DFT results

- tetragonal yttrium oxide fluoride: B3LYP theoretical energy band gap 6.87 eV; vs measured: YOF (R-3m): band gap = 7.2 eV (powder)
- RuAs$_4$ in P-1: r²SCAN electron effective mass 0.42 m_e
- Ga$_4$SiO$_8$ in C2/m, (001) biaxial strain, ε$_∥$ = +4.5%, ε$_⊥$ = 0: GGA-PBEsol lowest zone-centre optic mode frequency (negative when imaginary) 56.37 cm-1, mean electronic dielectric constant ε$_∞$ 4.013, mean long-wavelength refractive index 2.003
- Rb$_2$K$_2$HgP$_2$ in R-3m: GGA-PBEsol (remark: doubtful) total (electronic + ionic) dielectric constant 8.4
- MgPd2In3 in P6/mmm: r2SCAN+SOC E$_{form}$ -0.25 eV atom⁻¹
- ScGa$_2$AlN$_4$ in R-3m: GGA-PBEsol total (electronic + ionic) dielectric constant 41.8
- A15 V3Ir in Pm-3n, +2.4% biaxial strain in the (111) plane: GGA-PBEsol V/N 13.6 Å³/atom; vs measured: unstrained V3Ir (Pm-3n): volume = 13.70 Å³/atom (diffraction)
- TaNbNi2 in P4/mmm: GGA-PBEsol (remark: without LO-TO splitting) maximum zone-center phonon frequency (no LO-TO splitting) 234 cm-1
- HgMg$_4$SSe$_4$ in R3m: r²SCAN electron effective mass 0.18 m_e
- ZnFeSb in P4/nmm, on the lattice of CuFeSb: r²SCAN (remark: without LO-TO splitting) maximum zone-center phonon frequency (no LO-TO splitting) 244 cm-1
- MoVSe$_4$ in P-6m2: B3LYP maximum spin magnetic moment on a single atom 1.188 μB
- BiSb$_3$O$_8$ in C2: MS1 V/N 13.2 Å³/atom
- HfTi2NbN4 in P3m1: MACE-MPA-0 (machine-learned potential) C$_{44}$ 140.6 GPa, VRH Poisson's ratio 0.247, longitudinal sound velocity v$_l$ (polycrystalline) 7.691 km s⁻¹, v$_t$ (polycrystal) 4.455 km s⁻¹, elastic Debye temperature θ$_D$ 675.5 K
- MgZnO2 in P4/mmm, at 15 GPa: WC theoretical energy band gap 2.04 eV; vs measured: Mg0.5Zn0.5O (alloy): band gap = 4.5 eV (film)
- MgZn$_5$S$_3$Se$_3$ in P3m1: r²SCAN lowest zone-centre optic mode frequency (negative when imaginary) 33.84 cm-1, κ$_L$ perpendicular to c at 300 K 13.41 W/m·K, orientation-averaged phonon thermal conductivity at 300 K for isotopically pure material 12.04 W/m·K
- SrAlGaGe2O8 in P3: r²SCAN mean electronic dielectric constant ε$_∞$ 2.733, mean long-wavelength refractive index 1.653, birefringence (n$_e$ − n$_o$) -0.002